DFT-r2SCAN gives CaSrHg2 in Fm-3m a volume of 29.0 Å³ per atom.
DFT-r2SCAN predicts that ordered ScGa0.5Al0.5O3 in P-6m2, #187 (-2.4% biaxial strain in the (0001) plane) has a volume of 10.5 Å³ per atom.
DFT-r2SCAN predicts that gallium(III) antimonide (GaSb) has a volume of 28.7 Å³ per atom.
DFT-PBE gives TaVC2 in R-3m, #166 a volume of 10.2 Å³ per atom.
EAM (force field) gives NiPtFe6 in P4/mmm, #123 (remark: doubtful: it relaxed to a cell whose proportions differ from the given one's by over 8%) a volume of 11.5 Å³ per atom.
PET-OMAD-S (machine-learned potential) gives GaAlAsBi in I212121, #24 a volume of 26.9 Å³ per atom.
PET-OMAD-S (machine-learned potential) predicts that Cr3Si-type PtNb3 (-3% biaxial strain in the (111) plane) has a volume of 16.5 Å³ per atom. In experiments on unstrained PtNb3 (Pm-3n), the volume is 17.13 Å³/atom (diffraction).
DFT-PBEsol predicts that lutetium orthotantalate (LuTaO4) in I-4m2, #119 has a volume of 14.0 Å³ per atom. Experimentally, LuTaO4 (P2/c) has a volume of 11.92 Å³/atom (diffraction).
PET-MAD-S 1.6 (machine-learned potential) gives MgCuZn in Imma (+1.6% biaxial strain in the (001) plane) a volume of 15.1 Å³ per atom.
DFT-PBE gives Sc4YN5 in C2/m, #12 (-4.5% biaxial strain in the (010) plane) a volume of 11.4 Å³ per atom.
PET-OMAD-S (machine-learned potential) predicts that alpha-ZrSi in Pnma has a volume of 17.3 Å³ per atom. In the lab, it shows a volume of 17.41 Å³/atom (diffraction).
DFT-r2SCAN gives Zn3Hg3SeTe5 in P3m1, #156 (+0.5% biaxial strain in the (0001) plane) a volume of 31.2 Å³ per atom.
DFT-PBE gives Ni2CoGe6 in I4/mmm, #139 (-1% biaxial strain in the (001) plane) a volume of 15.5 Å³ per atom.
DFT-r2SCAN gives HfAlLuO5 in Amm2, #38 (at 6 GPa) a volume of 12.5 Å³ per atom.
DFT (LDA) predicts that Ti2WNbO8 in Immm, #71 (+1.5% uniaxial strain along [100]) has a volume of 10.8 Å³ per atom.
WC gives CSi9 in R3m a volume of 18.3 Å³ per atom.
vdW-DF-cx predicts that alpha-SnO in P4/nmm has a volume of 17.9 Å³ per atom. When SnO (P4/nmm) is measured, the volume is 17.48 Å³/atom (diffraction).
SevenNet-l3i5 (machine-learned potential) predicts that TiPbSr2O6 in P4/mmm, #123 has a volume of 14.0 Å³ per atom.
PET-OMat-S (machine-learned potential) predicts that Al6Co2Ir in P4/mmm, #123 (at 4 GPa) has a volume of 15.3 Å³ per atom.
PET-MAD-S 1.6 (machine-learned potential) gives spinel cadmium gallium oxide in Fd-3m, #227 (-2% uniaxial strain along [110]) a volume of 11.3 Å³ per atom.
PBE+D3(BJ) predicts that zinc-blende BP in F-43m (-1% uniaxial strain along [111]) has a volume of 11.3 Å³ per atom. Experimentally, unstrained BP (F-43m) has a volume of 11.77 Å³/atom (diffraction).
DFT-PBEsol predicts that ordered CuIn0.5Al0.5O2 in P-6m2, #187 (at 6 GPa) has a volume of 11.3 Å³ per atom.
PET-OMat-S (machine-learned potential) predicts that Mg2Sc2AlGaO8 in Pm has a volume of 11.3 Å³ per atom.
PET-OMat-S (machine-learned potential) predicts that AlSc2N3 in Immm, #71 has a volume of 10.6 Å³ per atom.
PET-OMat-S+D3(BJ) (machine-learned potential) predicts that phosphorus(III) iodide (PI3) in R-3, #148 has a volume of 36.9 Å³ per atom.
r2SCAN+D3(BJ) gives SiWO4 in Cmmm, #65 a volume of 9.3 Å³ per atom.
DFT-PBE predicts that MgGeN2 in R3m has a volume of 12.6 Å³ per atom.
PBEsol+D3(BJ) gives bromargyrite (silver monobromide) a volume of 21.9 Å³ per atom. When it is measured, the volume is 24.07 Å³/atom (diffraction).
optB88-vdW gives BiMnTe3 in C2/m a volume of 31.0 Å³ per atom.
DFT-PBEsol gives inverse perovskite InTi3N (+2.25% uniaxial strain along [110]) a volume of 14.4 Å³ per atom.
SevenNet-0 (machine-learned potential) predicts that Mn in Im-3m (remark: not the ground state) has a volume of 11.0 Å³ per atom. As measured, Mn (I-43m) has a volume of 12.21 Å³/atom (298 K, diffraction).
DFT-PBE gives titanium(IV) oxide (TiO2) in P42/nmc, #137 a volume of 10.2 Å³ per atom. In experiments on TiO2 (P42/mnm), the volume is 10.40 Å³/atom (diffraction).